4H-ZnS (space group P63mc), started as P63mc / DFT-LDA / atomic volume 18.7 Å³/atom; vs measured: volume 19.81 Å³/atom (4-layer polytype, diffraction)
monoclinic B4N2PSb (space group Cm, no. 8), -1% biaxial strain in the (100) plane / r2SCAN-L / DOS near E_F (about ±0.2 eV) 0.125 states/eV per atom
monoclinic BaCd2K2S4 (space group C2/m, no. 12) / GGA-PBEsol / formation energy per atom -1.16 eV/atom
tetragonal Ga2N5Sc2Y (space group I4/mmm, no. 139), on the lattice of YSc2In2N5 / r²SCAN / nearest-neighbor distance averaged over all atoms 2.189 Å / Ga-site bond length averaged over the 6 nearest neighbours 2.328 Å
tetragonal LaNi2Sb2 (space group I4/mmm, no. 139) / GGA-PBEsol / theoretical density 8.285 g/cc / nearest-neighbor distance averaged over all atoms 2.666 Å / lattice constant a 4.360 Å / c lattice constant 10.54 Å / La-site bond length averaged over the 18 nearest neighbours 3.459 Å
trigonal Cs2H6MnNa (space group P-3m1, no. 164), -3% biaxial strain in the (0001) plane / B1WC (remark: doubtful) / theoretical energy gap 2.36 eV
cubic CoMo15 (space group Pm-3m, no. 221), +1.5% uniaxial strain along [111], other dimensions held / GGA-PBEsol / magnetization M 0.10 μ_B/atom
trigonal Hf3S4Se4Ti (space group P-3m1, no. 164) / DFT-LDA / DOS near E_F (about ±0.4 eV) 0.198 states/eV per atom
BaCuTeF (space group P4/nmm) / PBE0 / theoretical minimum direct band gap 2.578 eV; vs measured: band gap 2.3 eV (P4/nmm, 298 K, bulk)
monoclinic GdO12Sc4Y3 (space group Pm, no. 6) / HSE / theoretical energy gap 6.32 eV
B2 RuV (space group Pm-3m, no. 221), -1.2% uniaxial strain along [111] / GGA-PBEsol / DOS near E_F (about ±0.2 eV) 1.634 states/eV per atom / average v_F 3.037 10⁵ m/s / ΔE vs. the undeformed cell 1.843 meV atom⁻¹ / stress along the uniaxial loading direction (positive for tension) -3.670 GPa
Ta4V (space group I4/m) / GGA-PBEsol / theoretical energy gap 0.00 eV
monoclinic Ag3Pd5 (space group C2/m, no. 12), C2/m order with 46% unlike pairs / MACE-MPA-0 (machine-learned potential) / E − E(Imm2 ordering) -6.073 meV atom⁻¹
tetragonal Al2CuTi2 (space group I4mm, no. 107), +2% biaxial strain in the (001) plane / r²SCAN / out-of-plane strain ε_⊥ for the (001) orientation -1.995 %
hexagonal tungsten(IV) sulfide (space group P-6m2, no. 187), at 1.5 GPa / r2SCAN+D3(BJ) / atomic volume 18.9 Å³/atom; vs measured: WS2 (R3m) at ambient pressure: volume 17.74 Å³/atom (diffraction)
trigonal MoS7Sn3Te (space group P3m1, no. 156) / SOGGA / theoretical energy gap 0.00 eV